PBEsol predicts that Ag3In (No. 69) has a lattice constant a of 5.810 Å, a b-axis length of 5.823 Å, a length of lattice vector c of 8.383 Å, a density ρ of 10.27 g/cm3, a mean nearest-neighbour (NN) spacing of 2.905 Å and an average bond length from Ag to its 12 closest atoms of 2.927 Å.

PBE gives a (110)-oriented surface of WReB (No. 69) (6.1 Å film) a mean nearest-neighbour (NN) spacing of 2.285 Å, a slab thickness between the outermost nuclei of 5.073 Å and a minimum atomic pair distance r_min of 2.217 Å.

PBEsol gives CoNiGeSi (No. 31) a N(E) within ~0.2 eV of E_F of 0.337 states/eV per atom.

PBE predicts that Nb3TiO8 (Cmmm) has a computed band-gap energy of 0.00 eV.

In experiments on Au (Fm-3m), the volume is 16.96 Å³/atom (diffraction). LDA predicts that fcc Au has an atomic volume of 16.6 Å³ per atom.

HSEsol predicts that the Ti_{Ba}× defect in Ba2SnTiO6 (No. 38) (30-atom cell) (remark: doubtful: the moment doesn't fit the electron count, so bands are partly filled on this k-mesh) has a computed max. energy gap near E_F of 1.646 eV, a computed highest occupied to lowest unoccupied eigenvalue gap of 0.000 eV, a net spin magnetisation per cell of 1.25 μ_B and a highest spin moment of any atom of 0.645 μ_B.

PBEsol gives a (001)-oriented surface of monoclinic NiWO4 (9.8 Å film) an ionisation energy of 6.35 eV.

LAK gives Si substituting for Al (site 1 of 2) in ScAlN2 (Cm) (1 in 9) (remark: doubtful: it includes the strain energy of another functional's geometry) a ΔE_sub of 1.44 eV.

PBE gives the (100) surface of AgCuAl2 (Imm2) (7.3 Å film) a surface formation energy of 0.91 J m-2.

PET-MAD-S 1.6 (machine-learned potential) gives a (100)-oriented surface of FeB-type TiSi (6.5 Å film) a surface formation energy of 2.68 J m-2.

PBEsol gives AgAuCu2Al8 (No. 21) an atomic volume of 16.0 Å³ per atom.

In experiments on HfN (Fm-3m), the work function is 3.7 eV. r2SCAN+SOC predicts that a (001)-oriented surface of rock-salt HfN (9.1 Å film) has a work function of 2.19 eV.

r2SCAN predicts that N substituting for O (site 3 of 5) in coesite (SiO2) (C2/c) (1 in 16) has a net spin magnetisation per cell of 1 μ_B.

r2SCAN+rVV10 gives a freestanding sheet of WMo2S3Se3 (No. 8) (1 layer) (remark: doubtful) an ionisation energy of 5.41 eV.

PBEsol predicts that the (010) surface of orthorhombic InS (Pnnm) (5.3 Å film) has a work function of 4.55 eV.

GLLB-SC predicts that a sheet of SnGe3AsS2Cl (Pm) (1 layer) has a computed band-gap energy of 0.44 eV.